Calculated properties

Calculations on WMo2Si6 (C222) (-3% uniaxial strain along [010]) with PET-OMAD-S (machine-learned potential) (remark: without LO-TO splitting) yield a highest phonon wavenumber at q = 0 (without LO–TO splitting) of 423 1/cm.

Calculations on SnSiS4 (P-3m1) with MACE-MPA-0 (machine-learned potential) (remark: without LO-TO splitting) yield a highest phonon wavenumber at q = 0 (without LO–TO splitting) of 401 1/cm.

With GGA-PBE, we obtain for LaLuAl2O6 (R32) (remark: without LO-TO splitting) a highest phonon wavenumber at q = 0 (without LO–TO splitting) of 726 1/cm.

Calculations on CdZn3S3Se (R3m) (+3% biaxial strain in the (0001) plane, other dimensions held) with GGA-PBEsol (remark: without LO-TO splitting) yield a highest phonon wavenumber at q = 0 (without LO–TO splitting) of 278 1/cm.

With MACE-MPA-0 (machine-learned potential), we obtain for Al3AsS3 (R3m) (remark: without LO-TO splitting) a highest phonon wavenumber at q = 0 (without LO–TO splitting) of 298 1/cm.

Calculations on CuPt-ordered In2PAs (R3m) (+1% uniaxial strain along [0001], other dimensions held) with GFN1-xTB (tight binding) (remark: without LO-TO splitting) yield a highest phonon wavenumber at q = 0 (without LO–TO splitting) of 322 1/cm.

With WC, we obtain for CoAgAl2 (P4/mmm) (remark: without LO-TO splitting) a highest phonon wavenumber at q = 0 (without LO–TO splitting) of 358 1/cm.

With DFT-LDA, we obtain for Sc2SeTe2 (R-3m) (remark: without LO-TO splitting) a highest phonon wavenumber at q = 0 (without LO–TO splitting) of 250 1/cm.

Calculations on WMoSe4 (Pmmn) (-4.5% uniaxial strain along [001], other dimensions held) with GFN1-xTB (tight binding) (remark: without LO-TO splitting) yield a highest phonon wavenumber at q = 0 (without LO–TO splitting) of 314 1/cm.

With EAM (force field), we obtain for AlCu (P4/mmm) (-2.25% uniaxial strain along [110], other dimensions held) (remark: doubtful: it relaxed to a cell whose proportions differ from the given one's by over 8%; without LO-TO splitting) a highest phonon wavenumber at q = 0 (without LO–TO splitting) of 321 1/cm.

Calculations on ZnGeN2 (R-3m) with GGA-PBEsol (remark: without LO-TO splitting) yield a highest phonon wavenumber at q = 0 (without LO–TO splitting) of 626 1/cm. Measurements on ZnGeN2 (Pna21) find a highest zone-centre phonon of 785.9 cm⁻¹ (single crystal, polarized micro-Raman).

Calculations on SnSiO4 (I-4) with GGA-PBE (remark: without LO-TO splitting) yield a highest phonon wavenumber at q = 0 (without LO–TO splitting) of 920 1/cm.

With Stillinger-Weber (force field), we obtain for HgZn5Se3Te3 (P3m1) (remark: without LO-TO splitting) a highest phonon wavenumber at q = 0 (without LO–TO splitting) of 318 1/cm.

With CHGNet 0.3.0 (machine-learned potential), we obtain for tetrataenite (NiFe) (+1% biaxial strain in the (001) plane, other dimensions held) (remark: without LO-TO splitting) a highest phonon wavenumber at q = 0 (without LO–TO splitting) of 176 1/cm.

With GGA-PBE, we obtain for TiIr2Al (P4/mmm) (remark: without LO-TO splitting) a highest phonon wavenumber at q = 0 (without LO–TO splitting) of 315 1/cm.

With DFT-LDA, we obtain for γ-CuBr (F-43m) (+1.6% uniaxial strain along [110]) (remark: doubtful: the cell may not be fully relaxed; without LO-TO splitting) a highest phonon wavenumber at q = 0 (without LO–TO splitting) of 164 1/cm. When unstrained CuBr (F-43m) is measured, the highest zone-centre phonon is 135 cm⁻¹ (77 K, inelastic neutron scattering).